DFT results

L12 Ni3Sn (Pm-3m), -0.8% uniaxial strain along [001] by PBEsol+DMFT => theoretical electronic band gap 0.00 eV [measured: unstrained Ni3Sn (P63/mmc): band gap = 0 eV (metallic, no gap)]
zinc blende CdTe, at 4 GPa by DD-r²SCANH => theoretical electronic band gap 2.00 eV [measured: CdTe (F-43m) at ambient pressure: band gap = 1.44 eV]
RbCsHg2As2 (P-3m1, trigonal) by TASK => theoretical electronic band gap 0.00 eV
Cu3VO3Te (R3m, rhombohedral) by TPSSh => theoretical electronic band gap 2.14 eV
B5P3Sb2 (R3m) by PBEsol0 => theoretical electronic band gap 1.28 eV
K2ThSnS4 (P2/m, monoclinic) by HSE06 hybrid DFT => theoretical electronic band gap 2.01 eV
CsLiGeF6 (P312, trigonal) by r²SCAN+rVV10 => theoretical electronic band gap 7.10 eV
Tl2YbCl4 (I4/mmm, tetragonal) by r2SCAN meta-GGA (remark: doubtful) => theoretical electronic band gap 0.23 eV
Hg2Cd3S2Te3 (Imm2), on the lattice of Hg2Zn3S2Te3 by HSE06 hybrid DFT => theoretical electronic band gap 0.80 eV
MgTa2O6 (P42/mnm, tetragonal), +1.6% uniaxial strain along [110] by r2SCAN meta-GGA => theoretical electronic band gap 3.36 eV [measured: unstrained MgTa2O6 (P42/mnm): band gap = 4.28 eV (absorption edge in optical transmission)]
RbKNa2MgZn3P4 (Cm, monoclinic) by r2SCAN meta-GGA => theoretical electronic band gap 1.15 eV
MgCdTe2 (P-4m2) by r²SCANh => theoretical electronic band gap 2.49 eV
Li2AuSi (F-43m), on the lattice of Li2AuGe by DFT (PBEsol) => theoretical electronic band gap 0.00 eV
WC-type MoN (P-6m2, hexagonal) by r²SCAN+SOC => theoretical electronic band gap 0.00 eV [measured: MoN (hexagonal, ordered, P63mc): band gap = 0 eV (a metal, no gap)]
RbCdBiBr3Cl3 (P1, triclinic) by PBE0+SOC => theoretical electronic band gap 4.14 eV
SrZrN2 (R-3m, rhombohedral), +3.6% biaxial strain in the (0001) plane, other dimensions held by r²SCAN0 => theoretical electronic band gap 2.22 eV